Computed values

Cr2Ta (P63/mmc, #194); WC; theoretical VBM–CBM gap 0.00 eV
Al2GaAsSb2 (P3m1, #156), (11-20)-oriented surface, 6.4 Å thin film; GGA-PBEsol (remark: doubtful: it includes the strain energy of another functional's geometry); E_surf 0.67 J/m^2
rutile SnO2 (P42/mnm), (001) surface, 4.9 Å film; HSE06@PBE; theoretical VBM–CBM gap 1.85 eV; vs measured: SnO2 (P42/mnm): band gap 3.6 eV (n-type)
delta′-Ti2N (I41/amd), (110) surface, 7.3 Å film; GGA-PBEsol; WF 3.37 eV
SnZnO3 (R32, #155); rigid-ion Morse (force field); K0 160 GPa
Hf4TiSe10 (C2/m); DFT-LDA; density of states within about 0.4 eV of the Fermi energy 0.184 states/eV per atom
In4SbAs3 (P-43m), neutral As vacancy, 32-atom cell; B3LYP (remark: doubtful: the step to a band edge, which was taken from another method's bands, may not hold here); theoretical largest energy gap near the Fermi level 0.271 eV; theoretical gap between the highest occupied and lowest unoccupied levels 0.187 eV
Janus SnSSe, 2D sheet, 2L; PBE+D3(BJ) (remark: doubtful); IP 6.34 eV
NiMnCl4, 2D sheet; GGA-PBEsol; lattice constant a 3.512 Å; b-axis lattice constant 6.090 Å; mean nearest-neighbour (NN) spacing 2.397 Å; vertical height h between the lowest and highest atoms 2.740 Å; average bond length from Ni to its 6 closest atoms 2.380 Å
B2 AlPt (Pm-3m, #221), (110)-oriented surface, 13.0 Å thin film; GGA-PBE; theoretical VBM–CBM gap 0.00 eV; vs measured: bulk AlPt (cubic chiral B20 (FeSi type), P213): band gap 0 eV (metallic, no gap)
Ir2RuTiO8 (Cmm2, #35), neutral iridium vacancy (site 2 of 2), 24-atom host supercell; GGA-PBE; avg. 1NN radial relaxation around the defect (+ outward, − inward) 0.156 Å; maximum host-atom displacement Δr_max 0.310 Å
NiCoSi4 (R-3m, #166), neutral antisite silicon on the nickel sublattice, 24-atom host supercell; AM05; density of states within about 0.4 eV of the Fermi energy 0.265 states/eV per atom
Mn2MoSi (Fm-3m, #225), neutral antisite manganese on the silicon sublattice, relative to the pure elements, supercell of 32 atoms; GGA-PBE (remark: doubtful: it includes the strain energy of another functional's geometry); E_form 1.12 eV
ZnS2 (Pa-3); PW91; cell volume per atom 18.2 A^3/atom
tetragonal AuCsCl3 perovskite (I4/mmm, #139), neutral cesium vacancy, relative to the pure elements, supercell of 30 atoms; PBE+D3 (remark: doubtful: it includes the strain energy of another functional's geometry); E_form 5.79 eV
ordered Al0.5Ga1.5O3 (Cm, #8); GGA-PBE; mass per unit volume 5.214 g/cc; mean nearest-neighbour (NN) spacing 1.877 Å; lattice constant a 12.30 Å; b-axis lattice constant 3.037 Å; lattice constant c 5.835 Å; cell angle beta (conventional cell) 104.0 deg
ZnAlGaSe4 (I-4); SevenNet-0 (machine-learned potential); E_form -0.75 eV/atom
KBa2AsBr2 (Amm2); GGA-PBE; lattice constant a 12.60 Å; b-axis lattice constant 4.644 Å; lattice constant c 8.046 Å
Al2CuNi (P4/mmm, #123), (110)-oriented surface, 10.2 Å thin film; GGA-PBEsol; density of states within about 0.2 eV of the Fermi energy 0.353 states/eV per atom
W3Fe (Fm-3m, #225); SCAN (remark: doubtful: it includes the strain energy of another functional's geometry); E_form 0.16 eV/atom
BN, sheet; GGA-PBE; IP 5.81 eV
Mo3Se2S4, 2D sheet; GGA-PBE; E_form -0.83 eV/atom
ordered Hf0.5Zr0.25Ti0.25O2 (I-42m, #121), neutral hafnium vacancy, 24-atom host supercell; LAK; theoretical largest energy gap near the Fermi level 3.676 eV; theoretical gap between the highest occupied and lowest unoccupied levels 3.676 eV
GaAl2P2As (P3m1, #156), (11-20)-oriented surface, 7.8 Å thin film; PW91; IP 5.52 eV